Computed values

low-pressure Mg3BN3 by r²SCAN+rVV10 → average volume per atom 12.3 A^3/atom; vs measured: volume = 12.46 Å³/atom (diffraction)
trigonal Al2CN in P-3m1, #164 by DFT-r2SCAN → average volume per atom 10.6 A^3/atom
orthorhombic Zr2MgN3 in Immm, #71 by DFT-r2SCAN → average volume per atom 11.6 A^3/atom
AgO in P2/c by DFT-r2SCAN → average volume per atom 14.6 A^3/atom; vs measured: AgO (C2/c): volume = 13.31 Å³/atom (diffraction)
CaY7N8 in Fm-3m by DFT-r2SCAN → average volume per atom 14.7 A^3/atom
tetragonal AuBa2P in I41/amd, #141 by r²SCAN+rVV10 → average volume per atom 35.9 A^3/atom
orthorhombic SnPtO4 in Pmn21, #31 by DFT-r2SCAN → average volume per atom 12.9 A^3/atom
orthorhombic CrUC2 in Pnma, #62 by DFT-r2SCAN → average volume per atom 11.7 A^3/atom
K4LiAlO4 in Pbca by DFT-r2SCAN → average volume per atom 16.4 A^3/atom
rhombohedral SnBi2PbBa4O12 in R3, #146 by DFT-r2SCAN → average volume per atom 15.8 A^3/atom
Mg2GeS4 in Pnma by DFT-r2SCAN → average volume per atom 20.6 A^3/atom
monoclinic GaLaN2 in P21/c, #14 by DFT-r2SCAN → average volume per atom 15.2 A^3/atom
tetragonal ordered InAs0.2P0.8 in I-4, #82 by r²SCAN+rVV10 → average volume per atom 26.0 A^3/atom
monoclinic SnRb4CsP3 in P21/c, #14 by r²SCAN+rVV10 → average volume per atom 33.9 A^3/atom
Ge31Si in P-4m2 by DFT-r2SCAN → average volume per atom 22.7 A^3/atom
cubic Ti3MnMg2O8 in P213, #198 by DFT-r2SCAN → average volume per atom 11.0 A^3/atom
LaY2Pt3Sb3 in P3m1 by DFT-r2SCAN → average volume per atom 24.8 A^3/atom
orthorhombic Al3Co10B8 in Immm, #71 by DFT-r2SCAN → average volume per atom 8.7 A^3/atom
pyrite-type RhTe2 by r²SCAN+rVV10 → average volume per atom 22.6 A^3/atom; vs measured: volume = 22.27 Å³/atom (diffraction)
tetragonal TiF4 in I4/mmm, #139, no spin by r²SCAN+U+rVV10 → average volume per atom 11.8 A^3/atom
rhombohedral Ni3Yb in R-3m, #166 by DFT-r2SCAN → average volume per atom 13.8 A^3/atom
Ta3VMo2Si12 in C222, no spin by DFT-r2SCAN → average volume per atom 13.7 A^3/atom
hexagonal AuLiSb in P63/mmc, #194 by DFT-PBEsol → average volume per atom 19.6 A^3/atom
B2 ScCu in Pm-3m by r²SCAN+rVV10 → average volume per atom 16.8 A^3/atom; vs measured: volume = 17.26 Å³/atom (diffraction)